Simulation summary

formula & symmetry & system & method & remark & result & experiment \\
\hline
CaMgAsI & Pmm2 & +1% (001) biaxial strain & AM05 & - & E$_{strained}$ − E$_{unstrained}$ 0.629 meV atom⁻¹; ⟨σ$_∥$⟩ (tension positive) 0.289 GPa & - \\
GePbCSn & P-4m2 & - & r2SCAN & - & average DOS within approximately ±0.2 eV of the Fermi level 0.214 states/eV per atom & - \\
AlSe & - & sheet, -0.75% uniaxial strain along a shortest lattice vector & PBEsol+D3(BJ) & - & electron effective mass 0.34 mₑ & - \\
ScGaAl$_2$N$_4$ & P3m1 & +1.5% (0001) biaxial strain & PBE & - & calculated minimum direct band gap 3.163 eV & - \\
rhombohedral AgMnF₃ & R3̄ & - & r2SCAN & - & maximum atom-resolved spin moment 4.610 Bohr magnetons & - \\
TiVMnCu & P4mm & - & PBEsol & - & crystal density 7.151 g/cc; avg. NN distance r$_{NN}$ 2.492 Å; length of lattice vector a 2.913 Å; length of lattice vector c 5.948 Å; ⟨d⟩ from the Cu site to its 14 NNs 2.740 Å & - \\
BaHg$_2$SnSe$_4$ & I222 & - & r2SCAN & doubtful: it includes the strain energy of another functional's geometry & formation energy from the elements -0.83 eV per atom & - \\
ordered In$_{0.5}$Al$_{1.5}$O$_3$ & R3 & +0.75% (10-10) biaxial strain & MACE-MPA-0 (machine-learned potential) & - & E$_{strained}$ − E$_{unstrained}$ 1.299 meV atom⁻¹; ⟨σ$_∥$⟩ (tension positive) 2.789 GPa & - \\
ScLu$_2$AlO$_6$ & R3 & - & r2SCAN & doubtful & hole effective mass (harmonic mean over directions) 3.073 mₑ & - \\
spinel magnesium gallate & - & - & PBE & - & isotropic aggregate V$_S$ 3.883 km/s; Debye temperature derived from elastic moduli 584.5 K & - \\
InGaSSe & P3m1 & +3.6% (0001) biaxial strain & PBE+D3(BJ) & without LO-TO splitting & top zone-centre optical mode 279 cm^-1 & - \\
hcp palladium & P6$_3$/mmc & +2% (10-10) biaxial strain & r2SCAN & - & V/N 15.3 Å³/atom & unstrained Pd (Fm-3m): volume = 14.75 Å³/atom (diffraction) \\
ZrSiO4 & F-43m & - & MACE-MPA-0+D3(BJ) (machine-learned potential) & - & v$_L$ (polycrystal) 7.510 km/s; isotropic aggregate V$_S$ 2.629 km/s; Debye temperature derived from elastic moduli 308.5 K & ZrSiO4 (zircon (metamict)): transverse speed of sound = 4.086 km/s (298 K, metamict, radiation-damaged; Hill average, ultrasonic pulse); ZrSiO4 (zircon, I41/amd): Debye temperature = 725 K (from elastic constants); ZrSiO4 (zircon, metamict): longitudinal speed of sound = 8.308 km/s (single crystal, 298 K, metamict (radiation-damaged), Hill average from single-crystal elastic constants, ultrasonic pulse) \\
Na$_2$MgSe$_2$ & Ibam & under uniaxial strain of +1.2% in the [001] direction & PBEsol & - & E$_{strained}$ − E$_{unstrained}$ 0.181 meV atom⁻¹; σ (uniaxial, tension positive) 0.350 GPa & - \\
Rb$_2$Sb$_2$Ni$_2$O$_7$ & P-3m1 & - & r2SCAN & - & maximum atom-resolved spin moment 1.850 Bohr magnetons & - \\
ordered GeS$_{0.25}$Se$_{0.75}$ & Pm & under uniaxial strain of -1.5% in the [010] direction & HSE06@PBE & doubtful: the step to a band edge, which was taken from another method's bands, may not hold here & calculated band gap 1.29 eV & GeS0.25Se0.75 (alloy, Pnma): band gap = 1.27 eV (nanostructure, diffuse reflectance) \\